Computed values

Task: estimate the DFT (PBE) result for In3As2Sb [Cm].
Answer: calculated density 5.348 g/cm³, mean NN distance 2.709 Å, lattice parameter a 23.27 Å, b-axis length 4.488 Å, c 7.767 Å and lattice angle β of the conventional cell 109.4 °

Q: What does hybrid DFT (HSE06) give for KMoO4 [I41/a]?
A: The theoretical electronic band gap is 0.00 eV.

Q: What does PET-OMat-S+D3(BJ) (machine-learned potential) give for ordered Sc0.75In0.25N [P2/m, monoclinic]?
A: The heat of formation is -1.54 eV atom⁻¹.

Q: What does DFT (PBE) give for K4ScTaCl12 [R-3m, rhombohedral]?
A: The heat of formation is -2.02 eV atom⁻¹.

Q: What does DFT (PBE) give for MgMn6Sn6 [P6/mmm, hexagonal]?
A: The heat of formation is 0.01 eV atom⁻¹.

Task: estimate the DFT (PBEsol) result for W2MoSi6 [C222, orthorhombic] (biaxial ε∥ = +0.5%, (010) plane).
Answer: lattice parameter a 4.599 Å, b-axis length 7.914 Å, c 6.626 Å, calculated density 8.706 g/cm³, mean NN distance 2.568 Å and shortest center-to-vertex distance in the Mo coordination polyhedron 2.576 Å

Experiment gives AlN (Fm-3m) a bulk modulus of 304 GPa (shock compression equation of state).
Q: What does PET-OMAD-S (machine-learned potential) give for rock-salt aluminum nitride?
A: The bulk modulus K is 252 GPa.

In the lab, Ta (bcc, Im-3m) shows a density of 16.69 g/cm³ (293 K).
Q: What does DFT (PBE) give for fcc tantalum?
A: The calculated density is 15.94 g/cm³, the mean NN distance is 2.987 Å, the lattice parameter a is 4.224 Å and the average Ta-site bond length (12 nearest neighbors) is 2.987 Å.